Simulation summary

[r²SCAN] tetragonal AlBa4 (I4/m, No. 87): mean atomic volume = 52.6 Å^3/atom
[HSE06] tetragonal Zr3Sr4O10 (I4/mmm, No. 139), +3% strain along [100], no Poisson relaxation: computed band gap = 4.69 eV
[LDA] SbTeSe4 (C2): DOS within ~0.4 eV of EF = 0.358 states/eV per atom
[BLYP] hexagonal CuCN (P6mm, No. 183), (11-20) in-plane biaxial strain of +2.4% (remark: doubtful: it relaxed to a cell whose proportions differ from the given one's by over 8%): mean atomic volume = 20.1 Å^3/atom
[r2SCAN+rVV10] Ni2CuSn4 (R-3m): mean atomic volume = 18.4 Å^3/atom
[HSE06] tetragonal Pb5Sr3O8 (I4mm, No. 107), same cell size and shape as Ba3Pb5O8: computed band gap = 2.53 eV
[EAM (force field)] trigonal Co3PdPt2 (P3m1, No. 156): bulk elastic modulus = 211 GPa
[PBEsol+D3] monoclinic AuCl3 (P21/c, No. 14): computed minimum direct band gap = 1.093 eV
[r²SCAN] trigonal AlRuCo7Ta3 (P3m1, No. 156): mass density = 11.53 g/cc, mean nearest-neighbour distance = 2.482 angstrom, cell parameter a = 4.735 angstrom, cell parameter along the c axis = 8.036 angstrom, ⟨dNN⟩ (Ru site, 6-fold coordination) = 2.490 angstrom
[rVV10] triclinic C6H18N8O6S2 (P-1, No. 2), (001) in-plane biaxial strain of -2.4%: mean atomic volume = 8.8 Å^3/atom; vs expt.: unstrained C6H18N8O6S2 (P-1): volume = 9.19 Å³/atom (100 K, diffraction)
[HSE06] tetragonal MgTe (P42/mnm, No. 136), uniaxial strain ε = -1% along [100]: computed band gap = 3.28 eV; vs expt.: unstrained MgTe (phase not stated): band gap = 3.49 eV
[HSE06] tetragonal GaPb2BaO4F (I4/mcm, No. 140): formation energy from the elements = -1.91 eV per atom
[PET-OMat-S (machine-learned potential)] ZnSnSb2 (I-42d), +3% uniaxial strain along [100], other dimensions held: E(ε) − E(0) = 5.018 meV per atom, tension-positive uniaxial stress = 1.611 GPa
[BLYP] tetragonal Au3Sr4Sb (I4/mmm, No. 139): computed band gap = 0.00 eV
[r²SCAN] trigonal Cd3Se2Te (P31m, No. 157): cell parameter a = 7.688 angstrom, cell parameter along the c axis = 7.256 angstrom, mass density = 5.569 g/cc, mean nearest-neighbour distance = 2.685 angstrom
[HSE12s] cubic SnTi3 (Pm-3m, No. 221): computed band gap = 0.00 eV